Calculated properties

Calculations on ReO3-type scandium fluoride with r²SCAN+SOC yield an incompressibility of 99 GPa. Measurements on it find a bulk modulus of 60 GPa (powder, high-pressure diffraction in silicone oil).
Calculations on MgZnNF in P-6m2 ((0001) plane strained biaxially by -2%) with GGA-PBEsol yield a ΔE vs. the undeformed cell of 9.145 meV atom⁻¹ and an average in-plane stress (tensile positive) of -6.188 GPa.
Calculations on θ-TaN in P-6m2 (+0.8% uniaxial strain along [1-100]) with MACE-MPA-0 (machine-learned potential) yield a volume of 11 Å³ per atom. When unstrained TaN (P-6m2) is measured, the volume is 10.78 Å³/atom (diffraction).
With GGA-PBE, we obtain for sodium scandium tetrafluoride (NaScF4) in R-3m a computed VBM–CBM gap of 6.2 eV.
With GGA-PBE, we obtain for Li2Co12P7 in P-6 a lattice constant a of 8.899 angstrom and a unit-cell parameter c of 3.451 angstrom.
With MACE-MPA-0+D3(BJ) (machine-learned potential), we obtain for Ga4AlP5 in I-4m2 a volume of 20 Å³ per atom.
With SevenNet-0 (machine-learned potential), we obtain for GaAlBi2 in P-4m2 a lowest zone-center optical phonon frequency (negative if imaginary) of 47.90 cm-1.
With GGA-PBEsol, we obtain for InAlN2 in P3m1 (remark: without LO-TO splitting) a maximum zone-center phonon frequency (no LO-TO splitting) of 707 cm-1.
Calculations on Ge2HfN4 in Pm ((010) plane strained biaxially by +1.5%) with PET-OMAD-S (machine-learned potential) yield a ΔE vs. the undeformed cell of 5.739 meV atom⁻¹ and an average in-plane stress (tensile positive) of 4.437 GPa.
Calculations on In2Ga2P3As in Pmm2 (uniaxial ε_[100] = +2%, ε_⊥ = 0) with GGA-PBEsol yield an average distance from each atom to its closest neighbor of 2.442 angstrom, a shortest Ga nearest-neighbour distance of 2.382 angstrom and a distance from gallium to the furthest atom in its first coordination sphere of 2.476 angstrom.
With HSEsol, we obtain for lead titanate (PbTiO3) in P4mm (+3.6% biaxial (001) strain at constant perpendicular cell length) a computed smallest valence-to-conduction band gap at the same k-point of 3.123 eV.
With GGA-PBE, we obtain for Al4P2AsSb in R3m a density of 3.215 g cm⁻³, an average distance from each atom to its closest neighbor of 2.439 angstrom, a lattice constant a of 4.055 angstrom, a unit-cell parameter c of 39.89 angstrom and a mean distance between the aluminum site and the 4 closest atoms of 2.490 angstrom.
With GGA-PBEsol, we obtain for silver (Ag) in R-3m ([1-100] axis strained uniaxially by -3%) a volume of 17 Å³ per atom. As measured, unstrained Ag (Fm-3m) has a volume of 17.05 Å³/atom (293 K, diffraction).
With r²SCAN+rVV10, we obtain for MnFe4Pt5 in P2/m (remark: not the ground state) a net magnetization of 1.8 μB/atom.
With CHGNet 0.3.0 (machine-learned potential), we obtain for tungsten (W) an isotropic shear modulus μ (Hill approximation) of 53.62 GPa, an E_Hill of 150.7 GPa, a C11 of 321.5 GPa, a C12 of 235.9 GPa, a C44 of 62.34 GPa and a Poisson's ratio (Voigt–Reuss–Hill average) of 0.405. When W (Im-3m) is measured, the shear modulus is 152 GPa (single crystal, same in all directions), the Young's modulus is 407 GPa (bcc, 298 K), the C11 is 501 GPa (cubic, single crystal, 293 K), the C12 is 204.37 GPa (cubic, single crystal, 297 K), the C44 is 151.5 GPa (single crystal) and the Poisson's ratio is 0.28 (polycrystal, 295 K).
Calculations on Li3SbO4 in I4/mmm with SevenNet-0 (machine-learned potential) yield an enthalpy of formation of -1.8 eV atom⁻¹.